Q: What does rSCAN give for TaV2N3 (tantalum vanadium nitride) in P-6m2?
A: The density of states within about 0.4 eV of the Fermi energy is 0.138 states/eV per atom.

Task: estimate the DFT (LDA) result for a neutral Li interstitial in GaP in R-3m (28-atom cell, Ga-rich).
Answer: formation energy E_f 0.3 eV

Task: estimate the optB88-vdW result for Sb substituting for As in TaAs in I41md (1 in 18) (remark: doubtful: it includes the strain energy of another functional's geometry).
Answer: substitution energy E_sub 1.8 eV

Task: estimate the r2SCAN+rVV10 result for the (1 1 0) face of cesium fluorosilicate in Fm-3m (6.3 Å film).
Answer: electron affinity 0.8 eV

Task: estimate the DFT-PBE result for the (0 0 1) face of rutile-type ruthenium(IV) oxide (7.7 Å film).
Answer: E_vac − E_F 4.4 eV
When RuO2 (P42/mnm) is measured, the work function is 5 eV (approximate, electrode).

Q: What does DFT-PBE give for silver on the indium site in InAu2Bi intermetallic in P-6m2 (25% Ag)?
A: The density of states within about 0.4 eV of the Fermi energy is 0.359 states/eV per atom.

Q: What does DFT-PBE give for the (0 1 0) face of IrIn2 intermetallic in Fddd (7.5 Å film)?
A: The density of states within about 0.2 eV of the Fermi energy is 0.649 states/eV per atom.

Q: What does TPSS give for germanium on the nitrogen site in a sheet of boron nitride (1 in 16)?
A: The valence band maximum below the vacuum level is 5.2 eV.

Q: What does DFT-PBE give for the (100) surface of NbVO5 in Pmn21 (5.6 Å film)?
A: The electron affinity is 5.1 eV.

Q: What does PBE+D3(BJ) give for Al substituting for Si (site 2 of 2) in SnGeSiN4 in Pm (1 in 4) (remark: doubtful)?
A: The net μ_spin per cell is 0.000 Bohr magnetons and the largest atomic spin magnetic moment is 0.000 Bohr magnetons.

Task: estimate the PBE+D3(BJ) result for an atomically thin sheet of InBiSb2Te6 in Cm (2 layers) (remark: doubtful).
Answer: electron affinity 4.5 eV

Q: What does EAM (force field) give for Ni3Fe4Pd2Co3 intermetallic in P321?
A: The bulk elastic modulus is 151 GPa.

Q: What does PET-OMat-S (machine-learned potential) give for the (1 1 0) face of bcc iron (8.0 Å film)?
A: The surface energy γ is 2.6 J/m^2.
In the lab, Fe (Im-3m) shows a mean surface energy of 2.1 J/m² (generally measured just below the melting point).

Q: What does DFT-PBEsol give for Si2CGe in R3m?
A: The volume is 15 Å³ per atom.

Task: estimate the revPBE result for the (110) surface of zinc-blende GaAs in F-43m (22.0 Å film).
Answer: valence band maximum below the vacuum level 4.8 eV
Experimentally, it has an ionisation energy of 5.49 eV ((110) face, photothreshold).

Q: What does DFT-HSE06 give for CrVO3 in R3c?
A: The largest atomic spin magnetic moment is 2.406 Bohr magnetons.

Task: estimate the PET-OMAD-S (machine-learned potential) result for As substituting for C (4-fold site) in InAl3C3 in P-6m2 (1 in 12).
Answer: substitution energy E_sub -1.3 eV

Q: What does HSE06@PBE give for Re3Se4Cl in P-1?
A: The calculated E_g is 1.6 eV.
As measured, it has a band gap of 1.58 eV (scanning tunnelling spectroscopy).

Task: estimate the revPBE result for the (1 0 0) face of Ga4AlP5 (gallium aluminum phosphide) in Imm2 (7.8 Å film) (remark: doubtful: it includes the strain energy of another functional's geometry).
Answer: surface energy γ 0.7 J/m^2

Task: estimate the DFT-PBEsol result for a neutral H interstitial in Ti3VO8 in Cmmm (24-atom cell) (remark: doubtful: the average over energy may be far from the value at the Fermi level itself, and can even change the other way).
Answer: spin polarization around the Fermi energy 82.77 %

Task: estimate the DFT-PBE result for the (1 0 0) face of zinc metasilicate in C2/m (5.9 Å film).
Answer: electron affinity 4.1 eV

Q: What does DFT-PBE give for Al5GaAs5P in Pm?
A: The CBM effective mass is 0.32 m₀.

Q: What does DFT-PBEsol give for La2OSeS in Pmn21?
A: The volume is 23 Å³ per atom.

Q: What does DFT (LDA) give for SnHfIn2Cu2O8 in Imm2?
A: The formation energy is -1.8 eV/atom.